Calculated properties

Compound	Space group	Case	Theory	Remark	Result	lab value
IrAlO$_{4}$	Cmmm	-	DFT (PBEsol)	-	DOS near E$_{F}$ (about ±0.2 eV) 0.393 states/eV per atom; Hill shear modulus 119.3 GPa; Hill Young's modulus E$_{H}$ 307.2 GPa; intraband plasma frequency ω$_{p}$ (isotropic average) 2.213 eV; directionally averaged resistivity–mean free path product 24.65 10⁻¹⁶ Ω m²; ν$_{H}$ 0.287	-
Sb$_{2}$CrO$_{2}$S$_{3}$	I4/mmm	-	DFT (PBEsol)	-	DOS near E$_{F}$ (about ±0.2 eV) 0.525 states/eV per atom; spin polarisation in the vicinity of the Fermi level 26.49 %; Hill shear modulus 46.42 GPa; Hill Young's modulus E$_{H}$ 120.2 GPa; single-crystal elastic constant C11 169.4 GPa; single-crystal elastic constant C12 102.4 GPa	-
Mn$_{6}$InGaC$_{2}$	Fm$\bar{3}$m	-	HSE06 hybrid DFT	-	DOS near E$_{F}$ (about ±0.2 eV) 0.167 states/eV per atom; spin polarisation in the vicinity of the Fermi level 30.12 %; maximum local spin moment 3.882 μB	-
MoNiSi	Imma	-	DFT-LDA	-	DOS near E$_{F}$ (about ±0.2 eV) 0.656 states/eV per atom	-
TaMnIrNi	Pmmm	-	PBEsol+SOC	-	DOS near E$_{F}$ (about ±0.2 eV) 0.800 states/eV per atom; maximum local spin moment 2.518 μB; magnitude of the largest atomic orbital magnetic moment 0.032 μB	-
BaAsF	Cmcm	-	DFT (PBEsol)	doubtful	DOS near E$_{F}$ (about ±0.2 eV) 0.159 states/eV per atom	-
Ru$_{3}$GeSi$_{2}$	P4/mmm	-	HSE06 hybrid DFT	-	DOS near E$_{F}$ (about ±0.2 eV) 0.119 states/eV per atom	-
InAl$_{2}$Sn	Fm$\bar{3}$m	-	WC	doubtful	DOS near E$_{F}$ (about ±0.2 eV) 0.445 states/eV per atom; ⟨v$_{F}$⟩ 12.12 10⁵ m/s	-
NbZrS$_{2}$Te$_{2}$	Cm	-	rVV10	-	DOS near E$_{F}$ (about ±0.2 eV) 0.533 states/eV per atom; Hill shear modulus 20.31 GPa; Hill Young's modulus E$_{H}$ 50.96 GPa; ν$_{H}$ 0.254	-
Mo$_{3}$Cu	Pm$\bar{3}$n	-	DFT-LDA	-	DOS near E$_{F}$ (about ±0.2 eV) 0.769 states/eV per atom	-
LaHfAu$_{2}$Ga$_{2}$	P$\bar{6}$m2	-	HSE03	-	DOS near E$_{F}$ (about ±0.2 eV) 0.616 states/eV per atom	-
Zr$_{3}$AuGa$_{5}$	P$\bar{6}$2m	-	LAK	-	DOS near E$_{F}$ (about ±0.2 eV) 0.743 states/eV per atom	-
WRuNi$_{2}$	I4/mmm	-	LAK	-	DOS near E$_{F}$ (about ±0.2 eV) 1.122 states/eV per atom; total energy with respect to the I$\bar{4}$m2 structure 60.52 meV/atom	-
rhodium aluminide (RhAl)	Cmme	-	r2SCAN+SOC	-	DOS near E$_{F}$ (about ±0.2 eV) 0.502 states/eV per atom	-
Y$_{3}$Cu	P4/mmm	-	DFT (PBEsol)	-	DOS near E$_{F}$ (about ±0.2 eV) 1.343 states/eV per atom; ⟨v$_{F}$⟩ 2.552 10⁵ m/s; intraband plasma frequency ω$_{p}$ (isotropic average) 3.552 eV; in-plane Drude plasma frequency 3.988 eV; ħω_p,c 2.461 eV; directionally averaged resistivity–mean free path product 12.70 10⁻¹⁶ Ω m²	-
Y$_{3}$ZnAl$_{2}$	P4/mmm	constrained to the Sc$_{3}$ZnAl$_{2}$ lattice	HSE06 hybrid DFT	-	DOS near E$_{F}$ (about ±0.2 eV) 0.311 states/eV per atom	-
BaSbSi	P$\bar{6}$m2	constrained to the BaGeSi lattice	DFT (PBEsol)	-	DOS near E$_{F}$ (about ±0.2 eV) 0.513 states/eV per atom; intraband plasma frequency ω$_{p}$ (isotropic average) 5.867 eV; in-plane Drude plasma frequency 6.749 eV; ħω_p,c 3.488 eV; directionally averaged resistivity–mean free path product 12.34 10⁻¹⁶ Ω m²; ab-plane ρ × λ 9.717 10⁻¹⁶ Ω m²	-
W$_{2}$VSi$_{6}$	C222	-	DFT-LDA	-	DOS near E$_{F}$ (about ±0.2 eV) 0.284 states/eV per atom	-
TiTaNb$_{2}$Mo$_{4}$	R$\bar{3}$m	-	HSE06 hybrid DFT	-	DOS near E$_{F}$ (about ±0.2 eV) 0.797 states/eV per atom	-
Ta	Im-3m	+2% uniaxial strain along [001]	BEEF-vdW	-	DOS near E$_{F}$ (about ±0.2 eV) 1.393 states/eV per atom; ⟨v$_{F}$⟩ 5.668 10⁵ m/s; intraband plasma frequency ω$_{p}$ (isotropic average) 8.535 eV; in-plane Drude plasma frequency 8.632 eV; ħω_p,c 8.337 eV; directionally averaged resistivity–mean free path product 4.378 10⁻¹⁶ Ω m²	unstrained Ta (Im-3m): plasma energy = 7.2 eV (295 K, Drude fit), plasma energy = 6.2 eV
Ta2MoLi	P4/mmm	on the lattice of Ta2MoZn	HSE06 hybrid DFT	-	DOS near E$_{F}$ (about ±0.2 eV) 0.638 states/eV per atom; ⟨v$_{F}$⟩ 4.658 10⁵ m/s	-
titanium(IV) selenide (TiSe$_{2}$)	P6$_{3}$mc	(0001)-plane biaxial strain: +0.8%	DFT-LDA	-	DOS near E$_{F}$ (about ±0.2 eV) 0.364 states/eV per atom; E(ε) − E(0) 0.636 meV/atom; half-trace of the in-plane stress tensor (compression negative) 1.000 GPa	-
InLiSn	F-43m	-	r2SCAN+rVV10	-	DOS near E$_{F}$ (about ±0.2 eV) 0.408 states/eV per atom; ⟨v$_{F}$⟩ 11.52 10⁵ m/s	-
alpha-aluminium	-	-	r2SCAN meta-GGA	-	DOS near E$_{F}$ (about ±0.2 eV) 0.351 states/eV per atom; ⟨v$_{F}$⟩ 15.38 10⁵ m/s; intraband plasma frequency ω$_{p}$ (isotropic average) 12.34 eV; directionally averaged resistivity–mean free path product 5.358 10⁻¹⁶ Ω m²	plasma energy = 14.8 eV, product of resistivity and mean free path = 7.6 10⁻¹⁶ Ω m² (single crystal, by Fuchs' model, residual resistivity against thickness)